First-principles data

Crystal, Symmetry, Functional, Remark, Result, measured
Hf2Se3Te, "P-3m1, No. 164", DFT-LDA, doubtful, DOS near E_F (about ±0.4 eV) 0.164 states/eV per atom, -
O3Re, "P6_322, No. 182", r²SCAN, without LO-TO splitting, highest-frequency Γ mode without LO–TO splitting 916 1/cm, -
Ag, Fm-3m, EAM (force field), -, atomic volume 17.1 Å³ per atom, volume = 17.06 Å³/atom (diffraction)
PtPdSi2, Pmn21, r²SCAN, -, unit-cell parameter a 3.563 Å; b-axis length 5.580 Å; unit-cell parameter c 6.014 Å; ρ_calc 9.934 g/cm^3; mean NN distance 2.424 Å; shortest Pd–neighbor distance in the first coordination shell 2.413 Å, -